DFT results

## LiSrP (space group #62)
an optimally tuned hybrid with spin-orbit coupling results
calculated band gap: 2.15 eV

## K2NaCu3P2 (space group #166)
r2SCAN results
calculated band gap: 1.20 eV

## ScIrTe (space group #216)
HSE06 results
calculated band gap: 0.12 eV

## SmSI (space group #166)
HSE06 results
remark: 4f levels left out
calculated band gap: 3.24 eV

## RbK2Au3P2 (space group #166)
HSE06 results
calculated band gap: 1.74 eV

## CsMgAlF6 (space group #74)
HSE06 results
calculated band gap: 9.26 eV

## KLaTiO4 (space group P4/nmm)
DD-r²SCANH with spin-orbit coupling results
calculated band gap: 5.10 eV
experiment: band gap 4.09 eV (powder)

## Li5NCl2 (space group R-3m)
HSE06 results
calculated band gap: 3.12 eV

## CsB3O5 (space group P212121)
r2SCAN results
calculated band gap: 6.13 eV
experiment: optical gap 7.42 eV (absorption edge)

## CaHfO3 (calcium hafnate) (space group #63)
HSE06 results
calculated band gap: 4.70 eV

## Ba3PCl3 (space group Pm-3m)
HSE06 results
calculated band gap: 1.69 eV

## BeSnB2O5 (space group #14)
r2SCAN results
calculated band gap: 3.43 eV